At the HSE06 + spin-orbit coupling level, electron carriers in tetragonal CsPb2Cl5 shows a S (900 K, doping 1e+18 cm⁻³) of -710 uV/K, a S (900 K, doping 1e+19 cm⁻³) of -512 uV/K, a S (900 K, doping 1e+20 cm⁻³) of -317 uV/K and a S (900 K, doping 1e+21 cm⁻³) of -140 uV/K. According to r²SCAN, Nb2FeNiSn2 (space group I-42d) has a main Raman peak position of 206 cm⁻¹, a strongest Raman peak area as % of total spectral area of 38, a Raman scattering efficiency S of the strongest mode of 10000 ×10⁻⁹ per cm per sr, a summed Raman efficiency ΣS_i (all peaks) of 27000 ×10⁻⁹ per cm per sr and an average electronic contribution to the dielectric constant of 24.25. At the r2SCAN+rVV10 level, BaCa3Se4 (space group P63/mmc) (at 600 K) shows a wavenumber below which modes carry 50% of the heat in a polycrystal with 100 nm grains of 78 cm⁻¹ and a wavenumber below which modes carry 90% of the heat in a polycrystal with 100 nm grains of 127 cm⁻¹. According to r²SCAN, Ba3P14 (space group P21/c) (evaluated at temperature T = 300 K) has a median mean free path Λ of thermal energy carriers of 15 nm, a κ-weighted median phonon speed of 1.7 km s⁻¹ and a median τ_ph (heat carriers) of 8.6 ps. According to r2SCAN+rVV10, C2H8Li2N8O8 (space group C2/c) has an average second-order on-site IFC of Li atoms of 51 N/m, an average second-order on-site IFC of C atoms of 760 N/m, an average second-order on-site IFC of O atoms of 467 N/m, an average second-order on-site IFC of N atoms of 655 N/m and an average second-order on-site IFC of H atoms of 270 N/m. According to r²SCAN, Al4GeS7 (space group Pmn21) has a maximum phonon frequency of 553 cm⁻¹, a highest LO phonon frequency at Γ of 553 cm⁻¹, an average phonon frequency of 261 cm⁻¹, a Debye temperature from the mean lattice vibrational frequency of 501 K, a maximum phonon gap of 16 cm⁻¹ and a ZPE of 48.6 meV/atom. At the r²SCAN level, L21 CeCu2In shows a rate of change of the top mode's frequency with pressure of 3.0 cm-1/GPa, a Gruneisen parameter of the highest phonon mode of 1.50, a lowest mode Grüneisen constant from 50 cm-1 upwards of 1.5 and an incompressibility of 80 GPa. In experiments on it, the bulk modulus is 97 GPa (295 K, powder X-ray diffraction under pressure). At the r²SCAN level, CaBi(BO3)2 (space group R-3) (evaluated at temperature T = 600 K) shows a phonon thermal conductivity (κ_ph) of 2.0 W/(m·K), a lattice contribution to thermal conductivity in the isotopically pure limit of 2.0 W/(m·K), a κ_lat (grain size 100 nm) of 1.7 W/(m·K), a phononic thermal diffusivity of 0.67 mm²/s, an isochoric volumetric heat capacity of 2.95 MJ/(m³ K) and a mode-heat-capacity-weighted average anharmonic linewidth as a percentage of frequency of 5.1. According to r2SCAN+U, MnInMoF6 (space group P-31c) has an average second-order on-site IFC of Mn atoms of 160 N/m, an average second-order on-site IFC of In atoms of 24 N/m, an average second-order on-site IFC of Mo atoms of 428 N/m and an average second-order on-site IFC of F atoms of 99 N/m. At the r2SCAN+U level, K2FeF4 (space group I4/mmm) shows an energy above the convex hull of 0.0 meV/atom and a crystal density of 3.11 g/cm³. According to r²SCAN, BaLa2O4 (space group Pnma) has an average linear TEC at T = 100 K of 8.3 ppm/°C, an average linear TEC at T = 200 K of 11.5 ppm/°C, an average linear TEC at T = 300 K of 12.6 ppm/°C, an average linear TEC at T = 400 K of 13.1 ppm/°C, an average linear TEC at T = 500 K of 13.3 ppm/°C and an average linear TEC at T = 700 K of 13.5 ppm/°C. According to r²SCAN, K3NaTh2O6 (space group C2/c) has a vibrational free energy at 50 K of 42 meV/atom, a vibrational free energy at 100 K of 39 meV/atom, a vibrational free energy at 200 K of 24 meV/atom, a vibrational free energy at 298 K of -1 meV/atom, a vibrational free energy at 600 K of -118 meV/atom and a vibrational free energy at 1000 K of -332 meV/atom.